Calculated properties

r²SCAN gives Sr₃LuNiO₆ in R3̄c, #167 a density of 6.55 g/cm³, an energy above competing phases of 2 meV/atom, a cohesive energy of 5.65 eV/atom and a states at Fermi level of 0.51 per eV per atom.
r²SCAN predicts that CsTl₄F₅ in I4/mmm, #139 has a magnetic moment of 0.00 μB/atom.
r²SCAN gives Y₂Rh₃Sn₅ in Cmc2₁, #36 a magnetic moment of 0.00 μB/atom.
HSE gives RbCuAu2Te2 in Cmme a computed least direct gap of 1.59 eV.
r²SCAN gives CaCoRu₂Si₂ in Cmmm, #65 a largest atomic moment of 0.98 μB, a magnetisation of 0.00 T, a size of the spin polarisation at Fermi level of 0.0 % and a lead of parallel spins over the best other order of -8 meV per magnetic atom.
GGA-PBE gives PtIrF₈ in C2, #5 a magnetic moment of 0.10 μB/atom.
r2SCAN+rVV10 gives AlSiSe3 in R-3 a density of 4.29 g/cm³, an energy above competing phases of -3 meV/atom and a cohesive energy of 4.06 eV/atom.
r²SCAN predicts that NaSbSe₂ in P2₁/c, #14 has a formation energy of -0.76 eV/atom.
r2SCAN+rVV10 gives Li2MnCl4 in C2/m a lead of parallel spins over the best other order of -5 meV per magnetic atom.
r²SCAN predicts that Ag₃VO₄ in R3̄, #148 has a volume of 13.9 Å³/atom. Experimentally, Ag3VO4 (C2/c) has a volume of 14.55 Å³/atom (153 K, diffraction).
r2SCAN+U+rVV10 predicts that CdMnWI7 in C2/m has a formation energy of -0.55 eV/atom.
GGA-PBEsol gives Lu2O2(SO4) in C2/c a mean linear thermal expansion at 300 K in the full quasi-harmonic approximation by PBEsol of 13.1 10⁻⁶/K and a share of the other modes' expansion at 300 K that stiffening modes cancel, by PBEsol of 0.0 %.
r²SCAN predicts that Fe₇Rh in P4/mmm, #123 has a magnetic moment of 2.50 μB/atom.
HSE predicts that CsAsF₆ in R3̄, #148 has a formation energy of -2.58 eV/atom.
r2SCAN+rVV10 predicts that MgFe(OH)4 in P-3m1 has a volume of 8.0 Å³/atom.
r²SCAN gives LiMgFeF₆ in P3̄1c, #163 a computed band gap of 3.09 eV.
HSE predicts that pyrochlore Lu₂Ti₂O₇ has a magnetic moment of 0.00 μB/atom.
r²SCAN predicts that CaHgGe in P63mc has a bulk modulus of 55 GPa.
DD-r2SCANH with spin-orbit coupling predicts that CsCuSe₄ in P2₁, #4 has an excess of the least direct gap over the band gap by DD-r2SCANH of 0.18 eV.
r²SCAN gives ThCo₂Ga₂ in I4/mmm, #139 a density of 9.46 g/cm³, an energy above competing phases of 60 meV/atom, a cohesive energy of 4.60 eV/atom and a states at Fermi level of 0.62 per eV per atom.
r2SCAN+U gives NaMnO₂ in I4₁/amd, #141 a largest atomic moment of 3.35 μB, a magnetisation of 0.00 T and a lead of parallel spins over the best other order of -45.5 meV per magnetic atom. When NaMnO2 (C2/m) is measured, the ordered moment is 2.92 μB (for Mn, neutron powder diffraction).
r²SCAN predicts that MnGaN₂ in I4̄2d, #122 has a formation energy of -0.43 eV/atom.
r²SCAN predicts that BaAg2SnSe4 in I-42m has a volume of 28.4 Å³/atom. When BaAg2SnSe4 (I222) is measured, the volume is 27.81 Å³/atom (298 K, diffraction).
r²SCAN predicts that AgCd in R3̄, #148 has a volume of 20.0 Å³/atom. Measurements on AgCd (Pm-3m) find a volume of 18.46 Å³/atom (diffraction).